RhScGe(11-21) slab (space group P-62m) | the study of adsorption in BEEF-vdW (on RPBE's structures) | BEEF-vdW ensemble spread of the C* binding energy: 0.35 eV | σ(E_ads) of CH3 from the BEEF-vdW ensemble: 0.13 eV | BEEF-vdW error estimate for the adsorption energy of C relative to that of CH3: 0.35 eV
SnO2 (space group P-3m1) | r2SCAN meta-GGA | atomic volume: 14 Å^3/atom; vs experiment: SnO2 (P42/mnm): volume 11.91 Å³/atom (diffraction)
LaSeF (space group P6_3/mmc) | derived from HSE06, and from the study of doping limits (r2SCAN, against HSE06's band edges) | width of the Fermi-level window between the doping limits: 2.81 eV
BaMo3O10 (space group P21/c), Nb on Mo's site | r2SCAN, against HSE06's band edges | defect donor level below the conduction band edge: 2.23 eV | depth ΔE of the deepest defect level from the closer of E_c and E_v: 1.54 eV | E_A − E_V of the dopant: 1.54 eV
Fe5Ga3 (space group Cmmm), (221) surface | r2SCAN meta-GGA (remark: on (221), nearest to Fe) | H2 dissociation barrier starting from the gas-phase molecule at the r2SCAN level: 0.01 eV | E_TS(H2 dissociation, r²SCAN): 0.01 eV
double perovskite SnMgLa2O6 | DD-r2SCANH with spin-orbit coupling | DD-r²SCANH E_g(min. direct) − E_g(fundamental): 0.23 eV
Cu3In (space group Pmmn) | r2SCAN meta-GGA | net magnetic moment μ: 0.0 μB/atom
LiNbO3-type SnMgO3 | HSE06 hybrid DFT (remark: or more) | min[E_CB2(k) − E_CB1(k)] for k near the CBM (HSE06): 3 eV
BaBi2S4 (space group P-6), (10-10) surface | r2SCAN+rVV10 | surface formation energy: 0.7 J/m^2
Sr4CoO6 (space group R-3c), (11-20) surface, no spin | r2SCAN+rVV10 | surface formation energy: 1.1 J/m^2
Ga3Pt4Y2 (space group Cmce) | r2SCAN meta-GGA | compression modulus: 147 GPa
Ge2SiAs3 (space group C2/m) | optB86b-vdW | computed bandgap energy: 0.4 eV
TiTe5 (space group Cmcm) | r2SCAN+D4 | E_exf per unit area: 14.4 meV Å⁻² | exfoliation energy without dispersion correction: 4.3 meV Å⁻²
YCu2Ga3 (space group P6/mmm), (11-21) surface | r2SCAN+rVV10 | surface formation energy: 1.3 J/m^2
Cu16Si8PoSe16S7 (space group Pm) | r2SCANh | atomic volume: 20 Å^3/atom
Ag3SbO4 (space group P4122) | HSE06 hybrid DFT | computed minimum direct band gap: 1.45 eV | computed E_g^SOC: 1.04 eV
β-AlCo | r2SCAN meta-GGA | highest magnetic moment on any atom: 0.59 μB | magnetisation μ_0M: 0.00 T | absolute DOS spin polarization at E_F: 0.00 % | energy change from FM to the most stable non-FM ordering: -21.2 meV per magnetic atom
VOs (space group Pm-3m), (110) surface | r2SCAN meta-GGA (remark: on (110), C next to V, H to Os and V) | E_a(CH4* dissociation, r2SCAN): 0.58 eV | CH4 dissociation barrier starting from the gas-phase molecule at the r2SCAN level: 0.417 eV | DFT-r2SCAN energy of side-by-side CH4 dissociation products: -0.30 eV | E_TS(CH4 dissociation, r²SCAN): 0.42 eV
Ni12Mn3Sb (space group Im-3m) | r2SCAN meta-GGA | elastic shear modulus: 91 GPa | Young's modulus E: 235 GPa
PtC8S4F12 (space group P2_1/c) | r2SCAN+D4 | compression modulus: 11 GPa
Al2SeS2 (space group I4_1md) | G0W0 from r2SCAN (with r2SCAN's spin-orbit coupling added) | computed E_g^dir (G0W0+SOC): 4.78 eV | computed G0W0+SOC direct–fundamental gap difference: 0.10 eV
SrTiGeO5 (space group P21/c) | HSE06 hybrid DFT | computed minimum direct band gap: 4.72 eV
AlZnPt2(001) slab (space group P4/mmm) | r2SCAN meta-GGA | surface formation energy: 1.4 J/m^2
tetragonal VLaO4 (space group I4_1/amd), Na-on-La substitution (Na_La) | the study of a defect (r2SCAN, along one configuration coordinate) | full width at half height of the defect luminescence band at 300 K: 0.55 eV | Huang–Rhys parameter S of the defect center: 11.1
Pu6NpO12 (space group R-3) | r2SCAN meta-GGA | highest magnetic moment on any atom: 4.10 μB | magnetisation μ_0M: 1.26 T | absolute DOS spin polarization at E_F: 100 % | energy change from FM to the most stable non-FM ordering: 10 meV per magnetic atom
La2O2Se(01-11) slab (space group P-3m1) | r2SCAN meta-GGA | VBM depth below vacuum: 4.7 eV
TbOBr (space group P4/nmm) | r2SCAN meta-GGA | atomic volume: 21 Å^3/atom
Lu4Hf3O12 (space group P-1) | an optimally tuned hybrid (PBE-based, with a spin-orbit correction) | computed energy difference ΔE_g between the smallest direct and fundamental band gaps using the optimally tuned (OT) hybrid: 0.00 eV
In2CuCa(010) slab (space group Cmcm) | DFT (PBEsol) | surface formation energy: 0.7 J/m^2
W2Sr2N5 (space group C2/m) | r2SCAN meta-GGA | formation energy: -0.9 eV atom⁻¹
Ti3GeN2 (space group P63/mmc), (10-10) surface | the study of adsorption in HSE06 (starting from r2SCAN's structures) | H adsorption energy (HSE06): -0.13 eV | adsorption energy E_ads of OH calculated with the HSE06 hybrid functional: -1.33 eV | HSE06 adsorption energy difference E_ads(H) − E_ads(OH): 1.20 eV
Zn2Pd2Sr(103) slab (space group I4/mmm) | r2SCAN meta-GGA | work function: 3.6 eV